Li2MgTiO4 [C2]; HSE06; calculated bandgap energy: 3.8 eV
Ba2PdGa7 [P4mm]; r2SCAN; calculated bandgap energy: 0.0 eV
V2Cu [I4/mmm]; LDA; calculated bandgap energy: 0.0 eV
Ga5N3S3 [Pmm2]; HSE06; calculated bandgap energy: 0.4 eV
FeAl3 (iron trialuminide) [P4_2/mnm]; HSE06; calculated bandgap energy: 0.7 eV
CuBe2GaSe4 [I-4]; HSE06; calculated bandgap energy: 2.5 eV
sphalerite zinc telluride; HSE06; calculated bandgap energy: 2.1 eV; vs lab value: band gap 2.39 eV (2 K)
LaAsO3 [P2_1/m]; HSE06; calculated bandgap energy: 4.0 eV
CdBeSe2 [I-42d]; r2SCAN+rVV10; calculated bandgap energy: 2.3 eV
CaSeO3 (calcium selenite) [Pnma]; HSE06; calculated bandgap energy: 5.7 eV
BiScTe3 [R3m]; HSE06; calculated bandgap energy: 1.1 eV
Sb2TeSe2 [Pnma]; DD-r2SCANH with spin-orbit coupling; calculated bandgap energy: 0.8 eV